## ZrO2 [Pnma, #62], (010) slab, 5.1 Å thick
PBE0@PBE results
calculated smallest direct gap: 5.990 eV
measured: bulk ZrO2 (monoclinic, P21/c): smallest direct gap = 5.3 eV (electron energy loss spectroscopy)

## V2NbB2C [P-3m1, #164]
GGA-PBE results
formation energy: -0.46 eV/atom

## Al4SnO8 [C2/m, #12], Pb_Al defect (6-fold site), 12.5% Pb substitution
GGA-PBEsol results
remark: doubtful
net spin moment of the cell: 0.468 μB
largest spin moment on one atom: 0.066 μB

## defect chalcopyrite CdAl2Se4 [I-4, #82], neutral Vac_Al defect (site 1 of 2), 35 atoms per supercell
r2SCAN meta-GGA results
net spin moment of the cell: 0.999 μB
largest spin moment on one atom: 0.286 μB

## Cd2SeS [P-4m2, #115]
HSE06 hybrid DFT results
remark: doubtful: it includes the strain energy of another functional's geometry
energy of mixing from CdS and CdSe in the F-43m structure: 5.946 meV/atom

## YInN2 [I41/amd, #141], (001) slab, 11.6 Å thick
GGA-PBE results
remark: doubtful: it includes the strain energy of another functional's geometry
surface energy: 0.86 J/m2

## AlBSb2 [R3m], neutral Sb vacancy (next to 3 Al and 1 B), 28-atom cell
r2SCAN meta-GGA results
mean outward shift of the defect site's first shell of neighbours: -0.381 Å
largest shift of a host atom: 0.624 Å

## TiVGe2Si2 [C2], (100) surface, 8.3 Å film
SevenNet-0 (machine-learned potential) results
surface energy: 1.07 J/m2

## In5GaP6 [P31m]
GGA-PBE results
lattice constant a: 7.185 Å
lattice constant c: 6.810 Å
density: 4.526 g/cm³
mean distance to the nearest neighbour: 2.497 Å
shortest distance between two atoms: 2.406 Å

## hexagonal close-packed Rh, (10-11) slab, 4.2 Å thick
optB88-vdW results
remark: doubtful: it includes the strain energy of another functional's geometry
surface energy: 2.37 J/m2

## TaNbC2 [P-6m2, #187], (11-20) slab, 7.8 Å thick
PW91 results
work function: 4.22 eV

## PtNiSi2 [P4mm, #99], (110) slab, 4.6 Å thick
vdW-DF2 results
work function: 4.87 eV